DFT results

formula  symmetry  system  functional  remark  result  expt.
FeCoAl$_2$  Fm-3m, no. 225  under 5 GPa pressure  HSE  -  cell volume per atom 11.0 Å³/atom  -
AgZnIn  F-43m, no. 216  -  r²SCAN  -  minimum optical phonon frequency ω$_{min}$ at the Γ point (imaginary modes negative) 106.1 cm⁻¹; dimensionless electron–phonon coupling λ$_{el}$-ph 0.783; electronic mean free path ℓ at 300 K 8.125 nm  -
gallium antimonide  -  [001], [110] shear strain component = +1.2%  HSE  -  calculated direct band gap 0.771 eV  unstrained GaSb (zincblende, F-43m): band gap 0.81 eV (4 K)
chalcopyrite CdSiAs2  I-42d  +2% biaxial strain in the (100) plane  mBEEF  -  calculated bandgap 1.05 eV  unstrained CdSiAs2 (chalcopyrite, I-42d): band gap 1.55 eV
Mg$_2$Sc$_2$S$_2$Se$_3$  P-3m1, no. 164  -  rVV10  -  elastic constant C$_{13}$ 21.97 GPa; elastic constant C$_{33}$ 55.22 GPa; elastic constant C$_{44}$ 2.67 GPa; ν$_H$ 0.386  -
Rb$_2$TeS$_2$  Cmc2$_1$, no. 36  biaxially strained by +1% in the (001) plane  GGA-PBEsol  doubtful  static dielectric constant κ 11.7  -
CdZn3Se4  P-4m2  -  HSE  -  calculated direct band gap 2.083 eV  CdZn3Se4 (alloy, F-43m): band gap 2.46 eV (film, 15 K, photoluminescence)
CoNi2Cd3  P4/mmm  -  LAK  doubtful: it includes the strain energy of another functional's geometry  ΔE$_f$ 0.40 eV/atom  -